Calculated properties

## alpha-PbO2-type germanium dioxide
MACE-MPA-0+D3(BJ) (machine-learned potential) results
volume: 9.4 Å³ per atom
measured: GeO2 (P42/mnm): volume 9.22 Å³/atom (diffraction)

## Li3Co2ZnO6 in No. 12
DFT (PBEsol) results
volume: 8.3 Å³ per atom

## PdCoNi6 in No. 166, at p = 5 GPa
PET-OMat-S (machine-learned potential) results
volume: 11.2 Å³ per atom

## MgAl2SnO6 in No. 155
DFT (LDA) results
volume: 9.3 Å³ per atom

## SnSiC2 in P63mc, +0.75% uniaxial strain along [11-20]
DFT (PBEsol) results
volume: 13.1 Å³ per atom

## ordered K0.5Li0.5TaO3 in No. 155
MACE-MPA-0 (machine-learned potential) results
volume: 12.4 Å³ per atom

## CdSnO2 in No. 11, at p = 4 GPa
PET-MAD-S 1.6+D3(BJ) (machine-learned potential) results
volume: 15.6 Å³ per atom

## stishovite (silica) in No. 136, at p = 4 GPa
DFT (PBEsol) results
volume: 7.8 Å³ per atom
measured: SiO2 (P42/mnm) at ambient pressure: volume 7.76 Å³/atom (diffraction)

## SrZrAl8 in C2/m
DFT (PBEsol) results
volume: 19.9 Å³ per atom

## cubic perovskite barium zirconate, P = 8 GPa, relaxed from Amm2
PET-OMat-S (machine-learned potential) results
volume: 14.5 Å³ per atom
measured: BaZrO3 (Pm-3m) at ambient pressure: volume 14.73 Å³/atom (diffraction)

## HgBa2CuO4 in P4/mmm, +3% biaxial strain in the (001) plane
BLYP results
volume: 20.5 Å³ per atom

## Li2TaSbO6 in No. 146, +1% biaxial strain parallel to (0001)
DFT (LDA) results
volume: 10.3 Å³ per atom

## Ga4P2AsSb in Amm2
DFT (r2SCAN) results
volume: 22.9 Å³ per atom

## Y6NiI10 in No. 2
DFT (PBEsol) results
volume: 35.4 Å³ per atom
measured: volume 36.06 Å³/atom (293 K, diffraction)

## Mg3N2O8 in No. 14, under uniaxial strain of +2% in the [001] direction
DFT (PBE) results
volume: 11.1 Å³ per atom

## ordered Zr0.5Ti0.5SnS4 in No. 12, -3.6% biaxial strain parallel to (001)
DFT (r2SCAN) results
volume: 21.7 Å³ per atom

## 2H-silver indium oxide in No. 194
DFT (LDA) results
volume: 14.3 Å³ per atom
measured: AgInO2 (R-3m): volume 14.63 Å³/atom (diffraction)

## CsKZnSe2 in No. 115
DFT (PBEsol) results
volume: 31.1 Å³ per atom

## Gd2Au7AlP3 in No. 119
PBE+U results
volume: 19.5 Å³ per atom

## LaHgAl3 in I4mm
DFT (PBE) results
volume: 22.1 Å³ per atom

## ordered Sn0.25Si0.75 in No. 156
PET-OMat-S (machine-learned potential) results
volume: 23.7 Å³ per atom

## Pt3TeSSe4 in No. 8, at p = 2 GPa
DFT (LDA) results
volume: 19.6 Å³ per atom

## SrCo2O3 in Cmmm
CHGNet 0.3.0 (machine-learned potential) results
remark: doubtful: it relaxed to a cell whose proportions differ from the given one's by over 8%
volume: 13.8 Å³ per atom

## LaYV2O8 in No. 119
DFT (PBE) results
volume: 14.6 Å³ per atom

## ordered Mg0.5Zn0.5SnO3 in No. 146
SevenNet-0 (machine-learned potential) results
volume: 11.8 Å³ per atom

## TiPt3Si4 in Pm, -1.5% biaxial strain in the (001) plane
DFT (r2SCAN) results
volume: 15.1 Å³ per atom

## silver
revTPSS results
volume: 16.7 Å³ per atom
measured: volume 16.87 Å³/atom (diffraction)

## C in Fd-3m, +2% biaxial strain in the (001) plane
PBE+D3(BJ) results
volume: 5.8 Å³ per atom
measured: unstrained C (Fd-3m): volume 5.67 Å³/atom (293 K, diffraction)

## CaF2-type nickel disilicide, +1.5% biaxial strain parallel to (001)
DFT (PBE) results
volume: 13.6 Å³ per atom
measured: unstrained NiSi2 (Fm-3m): volume 13.17 Å³/atom (diffraction)

## Hg2AsI in R-3m
DFT (PBEsol) results
volume: 26.5 Å³ per atom

## Mg5CdO6 in No. 12, +1.5% biaxial strain parallel to (001)
PET-MAD-S 1.6 (machine-learned potential) results
volume: 10.2 Å³ per atom

## beta-yttrium disilicate, +1.5% biaxial strain parallel to (100)
PET-OMat-S (machine-learned potential) results
volume: 13.6 Å³ per atom
measured: unstrained Y2Si2O7 (C2/m): volume 12.91 Å³/atom (100 K, diffraction)